* La<sub>2</sub>SbBr<sub>2</sub> (space group R-3m): r2SCAN+rVV10 B<sub>0</sub> 26 GPa
* Cu4TiS4 (space group I-42m): HSE06 calculated band gap E<sub>g</sub> 2.47 eV
* BiO<sub>2</sub> (bismuth dioxide) (space group C2/c): HSEsol calculated smallest direct gap 2.63 eV, calculated E<sub>g</sub> (with SOC) 2.55 eV, density ρ 9.70 g/cm^3, E<sub>compound</sub> − E<sub>competing</sub> phases 7 meV/atom; vs observed: optical gap = 2.0 eV (monoclinic, powder, UV-Vis diffuse reflectance), optical gap = 2.0 eV (at an unstated temperature)
* SrLaGa4 (space group P6/mmm), (10-12) surface: r2SCAN work function 3.59 eV
* MoB (molybdenum monoboride) (space group I4<sub>1</sub>/amd), (112) facet: r2SCAN work function 4.76 eV
* FeCo<sub>5</sub>Ga<sub>4</sub> (space group R-3m): r2SCAN net magnetic moment μ 0.00 Bohr magnetons per atom
* ordered Cd<sub>0.5</sub>Zn<sub>0.5</sub>Te (space group C2/m): HSE06 calculated smallest direct gap 0.78 eV, calculated E<sub>g</sub> (with SOC) 0.00 eV
* ZnHfO<sub>3</sub>(01-15) surface (space group R3c): r2SCAN surface energy σ 1.59 J/m²